First-principles data

With LDA, we obtain for Ga2Mn2Sc2C (space group C2/m, monoclinic) a volume of 13.8 Å³/atom.
Calculations on NiCoCr6Nb2Ti2 (space group P2/m, monoclinic) with MACE-MPA-0 (machine-learned potential) yield a volume of 13.5 Å³/atom.
With r2SCAN, we obtain for Be2KBO3Br2 (space group R32, rhombohedral) a volume of 17.9 Å³/atom.
With r2SCAN, we obtain for Ni2PtTiSi4 (space group Pm, monoclinic) (under uniaxial strain of -3% in the [001] direction) a volume of 13.6 Å³/atom.
Calculations on MnNi15 (space group Pm-3m) with SevenNet-l3i5 (machine-learned potential) yield a volume of 10.9 Å³/atom.
Calculations on NaLaTi2O6 (sodium lanthanum titanate) (space group P4/mmm, tetragonal) (under uniaxial strain of +0.8% in the [110] direction) with PBEsol yield a volume of 11.6 Å³/atom.
Calculations on NbZr5C5 (space group C2/m, monoclinic) (under uniaxial strain of +1.5% in the [001] direction) with r2SCAN+D3(BJ)-ATM yield a volume of 13.9 Å³/atom.
Calculations on Ti2HfS6 (space group P-31m, trigonal) with rev-vdW-DF2 yield a volume of 19.9 Å³/atom.
With rev-vdW-DF2, we obtain for CuO (copper(II) oxide) (space group Cmce, orthorhombic) a volume of 10.3 Å³/atom. Experiment gives CuO (C2/c) a volume of 10.13 Å³/atom (diffraction).
Calculations on Hf2NbCr3N6 (space group P3m1, trigonal) (at a pressure of 10 GPa) with PBEsol yield a volume of 9.5 Å³/atom.
With PBEsol, we obtain for In3BP2As2 (space group Cmm2, orthorhombic) a volume of 22.5 Å³/atom.
Calculations on Ni2Ca3Sr2 (space group C2/m, monoclinic) with LDA yield a volume of 27.6 Å³/atom.
With PBEsol, we obtain for Ti2CoAl3 (space group Cmmm) a volume of 14.4 Å³/atom.
With r2SCAN, we obtain for SnPdTi6 (space group P3, trigonal) a volume of 16.9 Å³/atom.
With r2SCAN+rVV10, we obtain for infinite-layer CuSrO2 a volume of 13.1 Å³/atom.
Calculations on In3AuSr (space group I4mm, tetragonal) with r2SCAN yield a volume of 26.4 Å³/atom.